Calculated properties

At the r2SCAN meta-GGA level, ZrV4N5 [Immm, #71] shows a largest N–ligand distance in the first coordination shell of 2.253 Å. At the DFT (PBE) level, a two-dimensional (2D) nanosheet of MoReS4 (in-plane ε_xx = ε_yy = +1.6%) shows a mean nearest-neighbor separation of 2.396 Å, a vertical distance between the top and bottom atoms of 3.185 Å, a shortest S–neighbor distance in the first coordination shell of 2.381 Å and a largest S–ligand distance in the first coordination shell of 2.472 Å. According to rVV10, SnPbSeTe [R3m, #160] has a ρ of 6.890 g cm⁻³, a mean nearest-neighbor separation of 3.130 Å, an a-axis lattice constant of 4.494 Å and an average distance from the Pb site to its 6 nearest neighbors of 3.209 Å. According to LAK, MgHg3S4 [Pm] has a directional harmonic mean hole mass ⟨1/m_h*⟩⁻¹ of 0.288 m₀. In the lab, NiCl2 (R-3m) shows a volume of 20.31 Å³/atom (diffraction). According to DFT-LDA, NiCl2 [P42nm, #102] has a V/N of 17 A^3/atom. According to r2SCAN meta-GGA, MgZnO2 [Cm] (+2.4% uniaxial strain along [010], other dimensions held) has a mean nearest-neighbor separation of 1.980 Å, a shortest Zn–neighbor distance in the first coordination shell of 1.988 Å and a largest Zn–ligand distance in the first coordination shell of 2.006 Å. Measurements on unstrained Y2O3 (Ia-3) find a band gap of 5.6 eV (approximate value). According to DFT (PBEsol), cubic Y2O3 (-2% (001) biaxial strain) has a calculated E_g of 4.2 eV. At the DFT-LDA level, CoV2RuO6 [R3] (+2% biaxial strain in the (0001) plane) shows a magnetic moment of 0.3 μB per atom. At the DFT (PBE) level, CrN [Fm-3m, #225] (lattice fixed to that of NbN) (remark: doubtful) shows a density of electronic states g(E) within roughly 0.2 eV on either side of the Fermi level of 0.655 states/eV per atom. According to PW91, Cd5Ga3 [Pmmm] has a calculated E_g of 0.0 eV. At the DFT-LDA level, In3GaN4 [Pm] (+1.5% shear strain between [001] and [010]) (remark: doubtful: the gap is so narrow that the bands may be crossed or inverted) shows a calculated min. direct gap of 0.066 eV. According to DFT (PBEsol), a two-dimensional (2D) nanosheet of CuAlTe2 (uniaxially strained in-plane by +3%, normal to a shortest lattice vector) has an electron band mass of 0.20 m₀. According to PET-OMat-S (machine-learned potential), Ta6BSi2 [P-62m, #189] has a C44 of 136.3 GPa, a Poisson's ratio ν_H in the Hill approximation of 0.261, an isotropic aggregate V_P of 5.193 km s⁻¹, a transverse sound velocity v_t of the polycrystalline aggregate of 2.953 km s⁻¹ and a Debye temperature from elastic constants of 391.8 K. At the DFT (PBE) level, Bi2CSe [Cm] shows an average distance from the Se site to its 6 nearest neighbors of 3.085 Å. According to PET-OMat-S (machine-learned potential), HfTa3Si4 [Pmm2] has an enthalpy of formation of -0.3 eV atom⁻¹. As measured, NbP2 (C2/m) has a density of 5.392 g/cm³ (X-ray). According to DFT (PBEsol), NbP2 [C2/m, #12] has an a-axis lattice constant of 8.816 Å, a lattice parameter b of 3.239 Å, a lattice constant c of 7.491 Å, a ρ of 5.494 g cm⁻³, a mean nearest-neighbor separation of 2.448 Å and a lattice parameter β (conventional cell) of 118.9 deg. According to DFT (PBE), PbLaScO4 [I4mm, #107] has an electron band mass of 0.48 m₀. According to PET-OMat-S (machine-learned potential), Hg3Sb [Pmmm] (remark: without LO-TO splitting) has a highest phonon wavenumber at q = 0 (without LO–TO splitting) of 97 1/cm. According to WC, ordered AlAs0.5Sb0.5 [P3m1, #156] (-1% (0001) biaxial strain) has a strain-induced change in total energy of 2.226 meV atom⁻¹ and a half-trace of the in-plane stress tensor (compression negative) of -1.385 GPa. Measurements on unstrained AlSb (zincblende, F-43m) find a band gap of 1.58 eV (300 K). According to DFT (PBEsol), AlSb (uniaxially strained by -1.5% along [001]) has a calculated E_g of 1.0 eV. At the HSE06@PBE level, a two-dimensional (2D) nanosheet of ZrSSe (lattice fixed to that of SnSSe) shows a calculated E_g of 1.8 eV. In the lab, SnZrSe3 (orthorhombic needle-like phase, Pnma) shows a band gap of 1.07 eV (powder, diffuse reflectance). According to DFT (PBEsol), SnZrSe3 [R3m, #160] has a calculated E_g of 0.0 eV. According to DFT (PBE), C16 Zr2Ni [I4/mcm] has a density of electronic states g(E) within roughly 0.2 eV on either side of the Fermi level of 1.092 states/eV per atom. Measurements on unstrained Bi2O2Se (I4/mmm) find a volume of 18.49 Å³/atom (diffraction). According to DFT (PBE), Bi2O2Se [I4/mmm, #139] (uniaxially strained by -0.75% along [001]) has a V/N of 19 A^3/atom. At the DFT (PBEsol) level, ordered Sn0.5Si2Ge1.5C [Cm, #8] (uniaxially strained by +2% along [001]) shows a V/N of 17 A^3/atom. According to DFT (PBE), InGaCdO4 [R3m, #160] (lattice fixed to that of InGaZnO4) has a mean nearest-neighbor separation of 1.993 Å and an average distance from the Cd site to its 4 nearest neighbors of 2.111 Å. At the SCAN level, Ag2PbAsI [P3m1, #156] (+1.5% (0001) biaxial strain) shows a strain-induced change in total energy of 1.975 meV atom⁻¹ and a half-trace of the in-plane stress tensor (compression negative) of 0.841 GPa. According to GFN1-xTB (tight binding), SiSn [Pmma] (-2.4% biaxial strain in the (001) plane, other dimensions held) (remark: without LO-TO splitting) has a highest phonon wavenumber at q = 0 (without LO–TO splitting) of 519 1/cm. At the DFT (PBE) level, NbTi3O8 [C2/m, #12] (-1.2% (001) biaxial strain) shows a magnetic moment of 0.0 μB per atom. Experiment gives unstrained SiC (α, hexagonal, P63mc) a hole mass of 1 m_e. According to mBJ, 24R-SiC [R3m, #160] (+1% (0001) biaxial strain) has a directional harmonic mean hole mass ⟨1/m_h*⟩⁻¹ of 0.539 m₀. According to mBJ, Ta2O5 [Pmm2, #25] (uniaxially strained by +1% along [001]) has an electron band mass of 0.71 m₀. According to DFT (PBEsol), Mn2CoNi [Pmmm, #47] (+0.75% (100) biaxial strain) has a magnetic moment of 0.2 μB per atom.